DFT results

crystal, space group, case, functional, volume [Å³/atom], measured
CoHoBS, #129, -, DFT-PBE, 14.6, -
ZnMn3O6, R3, -, DFT (r2SCAN), 9.8, -
HgKP, #194, -, DFT (r2SCAN), 27.7, -
BiRb₃S₃, #198, -, HSEsol, 33.4, -
BiRhTb, #62, spin-unpolarized, DFT (r2SCAN), 22.4, -
AuFe₂F₃, #5, -, DFT (r2SCAN), 18.4, -
CrKTe₂, #164, -, r2SCAN+rVV10, 29.1, -
Co₃H₂, #139, -, DFT-PBE, 7.6, -
Rb2RuBr4F2, I4/mmm, -, r2SCAN+rVV10, 28.0, -
copper(I) sulfide, #166, -, r2SCAN+rVV10, 14.5, Cu2S (P43212): volume = 15.02 Å³/atom (diffraction)
LiNaS, #198, -, DFT (r2SCAN), 20.4, -
chromium trioxide, #40, -, r2SCAN+U, 14.7, volume = 14.71 Å³/atom (diffraction)
CoGeB₂O₆, #148, -, PBE+U, 9.1, -
AlScGe, #63, -, DFT (r2SCAN), 17.9, -
BeRbAs, #12, -, r2SCAN+rVV10, 26.0, -
Os₃C₄O₄Br₈, #2, -, r2SCAN+rVV10, 22.2, -
TcMnBa₂O₆, #225, -, r2SCAN+U, 13.6, -
ordered Cs₁.₅Li₀.₅PtSe₂, #71, -, vdW-DF-cx, 28.0, -
CsBeAuS2, Cmme, -, DFT (r2SCAN), 24.4, -
BC2N, R3m, -, DFT-PBE, 5.9, -
Nb₂AgLi₃O₄, #166, -, DFT (r2SCAN), 11.0, -
Ni₆Ca, #139, -, DFT (r2SCAN), 12.6, -
Zr₄Hf₅C, #164, -, DFT (r2SCAN), 21.1, -
Na2MnSnSe4, I-4, -, DFT (r2SCAN), 29.2, -